First-principles data

## monoclinic tungsten trioxide (P21/c), +1% uniaxial strain along [010]
GGA-PBEsol results
average volume per atom: 13.7 Å³/atom
lab value: unstrained WO3 (P21/c): volume = 13.22 Å³/atom (diffraction)

## CoAg5 (Cmmm), on the lattice of PtAg5
GGA-PBEsol results
lowest Γ-point phonon frequency excluding acoustic modes (imaginary reported as negative): 92.69 cm^-1

## PNO (I212121), +1.6% uniaxial strain along [100]
r²SCAN+D4 results
average volume per atom: 12.3 Å³/atom

## Cd3Mg3S4Se2 (P3m1)
GGA-PBEsol results
lowest Γ-point phonon frequency excluding acoustic modes (imaginary reported as negative): 26.48 cm^-1
mean high-frequency relative permittivity: 5.308
directionally averaged long-wavelength refractive index: 2.304

## RhCoPd2As2 (P-4m2)
PET-OMat-S (machine-learned potential) results
elastic stiffness constant C44: 11.82 GPa
Poisson's ratio ν_H in the Hill approximation: 0.419
longitudinal wave speed c_L in a polycrystal: 4.456 km/s
transverse wave speed c_T in a polycrystalline solid: 1.661 km/s
elastic-constant Debye temperature T_D: 227.6 K

## SiGe (Pmna)
GFN1-xTB (tight binding) results
ω_max(Γ) of the simulation cell: 437.4 cm^-1

## TaRhPtCu (F-43m)
r²SCAN results
density of states N(E) averaged over approximately E_F ± 0.2 eV: 0.697 states/eV per atom
Fermi-surface average of v_F: 3.929 10⁵ m/s

## delafossite copper aluminum oxide (R-3m), +0.5% biaxial strain in the (10-10) plane
PBE0 results
calculated E_g (direct): 4.836 eV

## AgInAu2 (Pmm2)
HSE06 results
calculated electronic band gap: 0.00 eV

## WO2 (tungsten dioxide) (Fm-3m), -1% biaxial strain in the (001) plane
HSE06 results
density of states N(E) averaged over approximately E_F ± 0.2 eV: 0.460 states/eV per atom
Fermi-surface average of v_F: 2.588 10⁵ m/s
strain energy: -46.77 meV atom⁻¹
average in-plane stress (tensile positive): 8.470 GPa

## Sr2PtAl (R3m)
PET-OMat-S (machine-learned potential) results
remark: without LO-TO splitting
highest Γ-point phonon frequency: 290 cm^-1

## Ca2La4Pd3Pt3 (I4/mmm)
PET-OMat-S (machine-learned potential) results
Voigt–Reuss–Hill shear modulus: 20.75 GPa
modulus of elasticity (Hill average): 56.17 GPa
ω_max(Γ) of the simulation cell: 187.2 cm^-1
ΔE_mix vs. P4/mmm CaLa2Pd3 and P4/mmm CaLa2Pt3: -7.805 meV atom⁻¹
Poisson's ratio ν_H in the Hill approximation: 0.353
longitudinal wave speed c_L in a polycrystal: 3.206 km/s